First-principles data

| Compound | Symmetry | System | Theory | Remark | Result | lab value |
|---|---|---|---|---|---|---|
| FeSi-type RuSi | - | (110) in-plane biaxial strain of -0.75% | DFT-PBE | doubtful: the gap is so narrow that the bands may be inverted | hole mass (harmonic mean over directions) 1.193 m_e | - |
| AuCuGa2O4 | P-6m2 | at 6 GPa | DFT-PBEsol | - | change in volume -3.321 % | - |
| tetragonal TiAu2 intermetallic | No. 139 | ε_biax = +1.6% in the (001) plane, all other strains zero | DFT-r2SCAN | - | density of states within about 0.2 eV of the Fermi level 0.485 states/eV per atom; mean Fermi velocity 3.182 10⁵ m/s; spin polarisation near the Fermi level 43.88 %; largest spin moment on one atom 0.453 μB; energy relative to the unstrained cell 8.715 meV/atom; mean in-plane stress, positive in tension 5.145 GPa | - |
| ScGaN2 | P3m1 | - | DFT-PBE | doubtful | hole mass (harmonic mean over directions) 0.730 m_e | - |
| orthorhombic BaNiOSe | No. 63 | +1% [100] uniaxial strain | DFT-PBE | - | volume 20.6 Å³ per atom | - |
| beta-Si3N4 | P63/m | -1.6% biaxial strain in the (0001) plane | DFT-r2SCAN | - | static dielectric constant 7.7 | unstrained Si3N4 (β, P63/m): static permittivity 7.9 (ceramic, 298 K) |
| rhombohedral beryllium hafnium phosphide (BeHfP2) | No. 160 | 1 GPa | PET-MAD-S 1.6 (machine-learned potential) | - | volume 19.9 Å³ per atom | - |
| cubic BaGd intermetallic | No. 221 | - | DFT-PBEsol | - | net magnetic moment 3.86 μB per atom | - |
| PbZrO3 | Amm2 | - | DFT-PBEsol | doubtful: it includes the strain energy of another functional's geometry | energy relative to the Pm-3m structure -24.63 meV/atom | - |
| HfPtS2Se2 | Pm | +1.5% shear strain between [010] and [100] | LDA (VWN) | - | theoretical band gap 0.32 eV | - |
| trigonal S4Se4TaW3 | No. 156 | -1.5% [1-100] uniaxial strain | DFT-PBEsol | - | density of states within about 0.4 eV of the Fermi level 0.193 states/eV per atom | - |
| trigonal CrO6TeY | No. 163 | - | PBE+U | - | net magnetic moment 0.33 μB per atom | - |
| cubic PbSi | No. 216 | - | DFT-PBEsol | - | density of states within about 0.2 eV of the Fermi level 0.100 states/eV per atom; shear modulus (Hill average) 26.84 GPa; Young's modulus (Hill average) 67.57 GPa; energy relative to the I-4m2 structure -44.57 meV/atom; Poisson's ratio (Hill average) 0.259; longitudinal speed of sound in a polycrystal 3.538 km/s | - |
| trigonal gadolinium ytterbium aluminum oxide (GdYbAl2O6) | No. 164 | 2.5 GPa | DFT-PBEsol | 4f moments left out | largest spin moment on one atom 6.766 μB | - |
| chalcopyrite MgSiP2 | I-42d | -1.6% uniaxial strain along [001] | DFT-PBEsol | - | theoretical smallest direct gap 1.057 eV | unstrained MgSiP2 (chalcopyrite, I-42d): band gap 2.34 eV (UV-vis-NIR transmittance) |
| TiHf2C2N | I4mm | -4.5% uniaxial strain along [110] | DFT-PBEsol | - | volume 10.9 Å³ per atom | - |
| BaSrCuO3 | Imm2 | -1% biaxial strain in the (001) plane | DFT-PBE | - | longest distance from O to its first shell of neighbours 2.030 Å; strain normal to the (001) plane 0.746 % | - |
| orthorhombic AuAg9In2 intermetallic | No. 65 | -1.6% [100] uniaxial strain | DFT-PBE | - | density of states within about 0.4 eV of the Fermi level 0.284 states/eV per atom | - |
| hexagonal iron tantalum selenide (FeTaSe4) | No. 187 | fixed FeTaS4 cell | rev-vdW-DF2 | - | net magnetic moment 0.25 μB per atom | - |
| cubic zirconium tantalum fluoride (ZrTaF6) | No. 225 | - | DFT-PBE | - | density of states within about 0.2 eV of the Fermi level 0.867 states/eV per atom; elastic constant C11 249.5 GPa; elastic constant C12 20.10 GPa; elastic constant C44 -3.91 GPa | - |
| rhombohedral Co2Cu3 intermetallic | No. 166 | - | EAM (force field) | without LO-TO splitting | highest zone-center phonon frequency 283 cm⁻¹ | - |
| MnFe2Ni9 | Cmmm | - | DFT (LDA) | - | net magnetic moment 1.18 μB per atom | - |
| otavite (CCdO3) | No. 167 | ε_biax = +4.5% in the (0001) plane, all other strains zero | MS2 | - | hole mass (harmonic mean over directions) 1.859 m_e | - |
| monoclinic AlAs2Ga2Sb | No. 8 | - | PBE+D3 | - | mean electron effective mass 0.03 electron masses | - |
| cubic AgCl6Cs2Sb | - | (001) in-plane biaxial strain of +1.5% | DFT-PBEsol | - | lowest optical phonon at the zone centre (negative if imaginary) 15.84 cm⁻¹; mean electronic relative permittivity 4.750; long-wavelength refractive index (mean over directions) 2.179; birefringence (extraordinary less ordinary index) 0.053 | - |
| HfNb2N3 | P-3m1 | on the lattice of HfZr2N3 | DFT (LDA) | - | density of states within about 0.2 eV of the Fermi level 0.458 states/eV per atom | - |
| tetragonal calcium cadmium tin chloride (Ca2CdSnCl8) | No. 99 | 1.5 GPa | PBE+D3(BJ) | - | lattice constant a 4.909 Å; lattice constant c 12.91 Å; density 3.175 g/cm³; mean distance to the nearest neighbour 2.681 Å; shortest distance from Ca to its first shell of neighbours 2.634 Å; longest distance from Ca to its first shell of neighbours 3.472 Å | - |
| tetragonal ordered SrHf0.5Ti0.5O3 | No. 123 | - | DFT-PBEsol | - | density 6.463 g/cm³; mean distance to the nearest neighbour 2.126 Å; lattice constant a 4.009 Å; lattice constant c 7.953 Å; mean distance from the Hf site to its 6 nearest neighbours 2.026 Å | - |
| monoclinic titanium platinum silicide (Ti3PtSi4) | No. 6 | (010) in-plane biaxial strain of -0.75% | DFT-PBE | - | longest distance from Pt to its first shell of neighbours 2.807 Å; strain normal to the (010) plane 0.646 % | - |
| Mn3ZnF8 | P-42m | - | PET-OMat-S (machine-learned potential) | - | shear modulus (Hill average) 20.18 GPa; Young's modulus (Hill average) 56.17 GPa; elastic constant C11 141.1 GPa; elastic constant C12 59.35 GPa; elastic constant C13 60.11 GPa; elastic constant C33 139.2 GPa | - |
| VWCP | R3m | - | PET-OMAD-S (machine-learned potential) | - | volume 11.9 Å³ per atom | - |
| rhombohedral ordered MgTi0.5Hf0.5O3 | No. 146 | - | SevenNet-l3i5+D3(BJ) (machine-learned potential) | - | lowest optical phonon at the zone centre (negative if imaginary) 160.8 cm⁻¹ | - |